How well do first-principles methods describe C5H11KO8S (P21)?

### Volume
| source | value | notes |
|---|---|---|
| r2SCAN+rVV10 | 8.53 Å³/atom | calculated |
| measured | 8.87 Å³/atom | 140 K, diffraction |